- Zn₁₀Au₃PdMg₂ (Cm, No. 8): PET-OMat-S (machine-learned potential) formation enthalpy -0.25 eV/atom
- alpha-VSr₂O₄ (I4/mmm, No. 139): CHGNet 0.3.0 (machine-learned potential) volume 13.7 Å^3/atom [experiment: volume 13.22 Å³/atom (diffraction)]
- Al₂Ti₆O (Fm3̄m, No. 225), on the lattice of Ti6In2O: GGA-PBEsol longitudinal wave velocity of the polycrystalline aggregate 6.635 km/s, speed of sound (shear waves, polycrystal) 3.658 km/s, Debye temperature (elastic) 485.3 K
- GaInP₂ (P3m1, No. 156), +1.5% biaxial strain in the (0001) plane, other dimensions held: vdW-DF-cx conduction-band effective mass 0.07 m_0 [experiment: GaInP2 (alloy, F-43m): electron mass 0.092 m_e (film, optically detected cyclotron resonance)]
- RhHfP (Pnma, No. 62), -1.5% biaxial strain in the (001) plane: r2SCAN meta-GGA volume 14.7 Å^3/atom
- FeMnGe₂ (P4/mmm, No. 123), on the lattice of MnFeSi2: PET-OMat-S (machine-learned potential) Voigt–Reuss–Hill shear modulus 116.6 GPa, Hill-averaged Young's modulus 311.8 GPa, elastic stiffness c11 473.1 GPa, elastic stiffness c12 230.3 GPa, elastic stiffness c13 245.5 GPa, elastic stiffness c33 469.5 GPa
- Sn2Ge5Se3Te4 (Cm), +3% biaxial strain in the (100) plane: GGA-PBEsol (remark: doubtful: the gap is so narrow that the bands may be crossed or inverted) theoretical direct gap E_g,dir 0.181 eV
- In₂AlMnSr (P4/mmm, No. 123): GGA-PBEsol (remark: not the ground state; doubtful) calculated density 5.696 g/cm^3, ⟨d_NN⟩ 2.619 angstrom, length of lattice vector a 4.979 angstrom, lattice parameter c 4.693 angstrom, ⟨d_NN⟩ (Sr site, 12-fold coordination) 3.454 angstrom
- Mg₂C₃ (C2/m, No. 12): HISS theoretical direct gap E_g,dir 3.487 eV
- W₅Ge₃ (I4/mcm, No. 140), -1% biaxial strain in the (001) plane: r2SCAN meta-GGA length of lattice vector a 9.729 angstrom, lattice parameter c 5.068 angstrom, calculated density 15.75 g/cm^3, ⟨d_NN⟩ 2.553 angstrom, min. Ge–1NN distance 2.534 angstrom, longest Ge–neighbour distance in the first coordination sphere 2.872 angstrom [experiment: W5Ge3 (D8l Cr5B3-type, I4/mcm): a = 6.25, c = 11.72 Å (high-pressure synthesised phase)]
- VCr2GaO6 (R3): MVS (remark: not the ground state) max. atomic spin moment m_s 3.020 Bohr magnetons
- NpRh2Ge2 (I4/mmm), +1.5% biaxial strain in the (110) plane: GGA-PBEsol N(E) within ~0.2 eV of E_F 1.813 states/eV per atom, degree of spin polarisation around E_F 74.89 %, max. atomic spin moment m_s 3.662 Bohr magnetons, E_strain 7.103 meV/atom, mean biaxial stress (tension positive) 4.425 GPa
- MgGeP₂ (I4̄2d, No. 122): r2SCAN meta-GGA (remark: doubtful) conduction-band effective mass 0.36 m_0
- C₃NH₅Cl, freestanding sheet: HSE06 hybrid DFT lowest zone-center optical phonon frequency (negative if imaginary) 20.41 1/cm
- TiRu4Al3 (P4/mmm): RPA@r2SCAN formation enthalpy -0.70 eV/atom
- C₄O₆ (P2₁/c, No. 14): MGGAC conduction-band effective mass 0.76 m_0
- Pb₃Ge₁₂Si (R3m, No. 160): PET-MAD-S 1.6 (machine-learned potential) (remark: without LO-TO splitting) maximum zone-center phonon frequency (no LO-TO splitting) 375 1/cm
- Sr2CuF6 (Cmce): SevenNet-0 (machine-learned potential) volume 15.5 Å^3/atom [experiment: volume 14.88 Å³/atom (diffraction)]
- GaCo₇ (I4/mmm, No. 139): BLYP N(E) within ~0.2 eV of E_F 1.282 states/eV per atom, degree of spin polarisation around E_F -77.46 %, max. atomic spin moment m_s 1.502 Bohr magnetons
- Mo2IrO6 (P-3m1), at 10 GPa: r2SCAN meta-GGA (remark: not the ground state) length of lattice vector a 3.479 angstrom, lattice parameter c 8.265 angstrom, calculated density 9.204 g/cm^3, ⟨d_NN⟩ 2.079 angstrom, min. Mo–1NN distance 2.093 angstrom, longest Mo–neighbour distance in the first coordination sphere 2.125 angstrom
- ScSbSe₃ (P2₁/m, No. 11): DFT-LDA (remark: doubtful: it includes the strain energy of another functional's geometry) formation enthalpy -0.96 eV/atom
- ZnCuNiSr (R3m, No. 160): MACE-MPA-0 (machine-learned potential) volume 20.8 Å^3/atom
- MnZrGe (I4/mmm, No. 139), +2.25% uniaxial strain along [001]: BEEF-vdW net magnetic moment μ 0.70 Bohr magnetons per atom
- Ba3V2O7 (I4/mmm): PBEsol+DMFT theoretical electronic band gap 0.00 eV
- CdN₄H₈Cl₂ (C2/m, No. 12): GGA-PBEsol orientationally averaged effective hole mass (harmonic average) 1.668 m_0, median energy of optical transitions 9.524 eV
- PdCo₄ (I4/mmm, No. 139), -1.5% biaxial strain in the (100) plane: GGA-PBEsol theoretical electronic band gap 0.00 eV
- In₂AuNi₁₁Sc₂ (I4/mmm, No. 139): GGA-PBEsol calculated density 9.442 g/cm^3, ⟨d_NN⟩ 2.588 angstrom, length of lattice vector a 5.326 angstrom, lattice parameter c 14.41 angstrom, ⟨d_NN⟩ (Ni site, 12-fold coordination) 2.622 angstrom
- C₄H₅NO₄S (P1̄, No. 2), +1.5% biaxial strain in the (001) plane: PET-OMat-S+D3(BJ) (machine-learned potential) volume 10.4 Å^3/atom [experiment: unstrained C4H5NO4S (P-1): volume 10.29 Å³/atom (150 K, diffraction)]
- FeAuSb4 (P2/m), +1.5% biaxial strain in the (001) plane: r2SCAN meta-GGA N(E) within ~0.2 eV of E_F 0.502 states/eV per atom, E_strain 5.883 meV/atom, mean biaxial stress (tension positive) 2.655 GPa
- CF5NS2 (P-1), at 6 GPa: sX-LDA theoretical direct gap E_g,dir 4.094 eV
- CdZn₂Pb₃S₃Se₃ (Cm, No. 8): GGA-PBEsol orientationally averaged effective hole mass (harmonic average) 0.698 m_0
- FeAuAs4 (P2/m): SevenNet-l3i5 (machine-learned potential) (remark: doubtful: it relaxed to a cell whose proportions differ from the given one's by over 8%) lowest zone-center optical phonon frequency (negative if imaginary) 72.84 1/cm